formula & symmetry & system & experiment & method & remark & theoretical band gap [eV] \\
\hline
HfSi₃C₄ & P3m1 & at 20 GPa & - & HSE06@PBE & - & 1.8 \\
ordered TiTa₀.₅Nb₀.₅Co₄ & R3m & +4.5% uniaxial strain along [11-20] & - & PBE & - & 0.0 \\
Pb2Sn2Se3S & I4/mmm & - & - & HSE06 & - & 0.0 \\
ordered Ga₀.₇₅Al₀.₂₅N & P3m1 & +2% biaxial strain in the (0001) plane & Ga0.75Al0.25N (alloy, P63mc): band gap 3.95 eV (film, 106 nm, 300 K, spectroscopic ellipsometry) & PBEsol & - & 2.1 \\
2H-WSe₂ & - & +1.6% biaxial strain in the (0001) plane & unstrained WSe2 (layer-type, P63/mmc): band gap 1.2 eV & GW (G0W0 from PBE) & - & 1.1 \\
Cd4S3Se & C2/m & - & - & PBE+D3 & - & 0.0 \\
orthorhombic GaLiSe₂ & - & - & band gap 3.57 eV & rSCAN & - & 2.7 \\
ordered Zr₀.₅Ti₀.₅Si & Pmn2₁ & -1.5% uniaxial strain along [010] & - & LDA & - & 0.0 \\
ordered GaTe₀.₂₅Se₀.₅S₀.₂₅ & R3m & - & - & LDA & - & 0.2 \\
TaYBr₇Cl & P1 & +1.2% biaxial strain in the (100) plane & - & r2SCAN & - & 1.7 \\
NbNa₂NO₆ & R32 & at 5 GPa & - & HSE06@PBE & - & 3.2 \\
brookite (TiO₂) & - & -3% uniaxial strain along [001], other dimensions held & unstrained TiO2 (brookite, Pbca): band gap 3.2 eV & LDA & - & 2.2 \\
ordered Hf₀.₅Ti₀.₅O₂ & P4̄2₁m & -0.5% uniaxial strain along [100] & Hf0.5Ti0.5O2 (orthorhombic, Pbcn): optical gap 3.42 eV (nanostructure, nanocrystalline sputtered film, allowed indirect transition, optical transmission) & B3LYP & - & 4.0 \\
WO3 & Pm-3m & - & WO3 (P21/c): band gap 2.68 eV (bulk) & r2SCAN & doubtful & 0.9 \\
TiSnO₄ & Cmmm & - & - & PBEsol & - & 1.6 \\
TiSiO4 & F-43m & - & - & PBE0 & - & 6.5 \\
NiHI & P6₃/mmc & on the lattice of VHI & - & PBE & - & 0.0 \\
GaInO₃ & Cm & - & GaInO3 (β-Ga2O3 type, C2/m): band gap 3.3 eV (approximate) & HSE06@PBE & - & 3.0 \\
AlIn₂NSb₂ & I4̄m2 & - & - & LAK & - & 0.0 \\
Zn₂CdCuO₄ & Pm & - & - & PBEsol & - & 0.0 \\
ordered W₀.₇₅Mo₀.₂₅Te₂ & P6̄m2 & - & - & r2SCAN+rVV10 & - & 0.8 \\
TaInO₄ & Cmmm & - & - & GW (G0W0 from PBE) & - & 3.8 \\
CrV₄N₅ & I4/m & - & - & LDA & - & 0.0 \\
In₂NAs & Pmn2₁ & - & - & PBE0 & doubtful: the step to a band edge, which was taken from another method's bands, may not hold here & 0.0 \\
TiW & P21/m & +1% biaxial strain in the (001) plane & - & PBEsol & - & 0.0 \\
ScLaF₆ & P2/m & on the lattice of LaLuF6 & - & PBE & - & 4.7 \\
ordered GeS₀.₅Se₀.₅ & P2₁/m & +1.5% uniaxial strain along [010], other dimensions held & unstrained GeS0.5Se0.5 (alloy, Pnma): band gap 1.38 eV (polarised absorption and photoreflectance) & GW (G0W0 from PBE) & - & 1.4 \\
ordered Al₀.₅In₀.₅BSb₂ & P222 & - & - & WC & - & 0.0 \\
TaLaBa₂O₆ & P4/mmm & - & - & TPSS & - & 0.0 \\
rock-salt ScN & Fm-3m & -2.4% uniaxial strain along [110] & unstrained ScN (Fm-3m): band gap 0.9 eV & AM05 & - & 0.0 \\
Ni₃Ru₅Ge₄ & Pmm2 & on the lattice of Co5Ni3Ge4 & - & r2SCAN & - & 0.0 \\
K2NiF4-type HfSr₂O₄ & - & -0.8% biaxial strain in the (100) plane & - & HSE06@PBE & - & 5.4 \\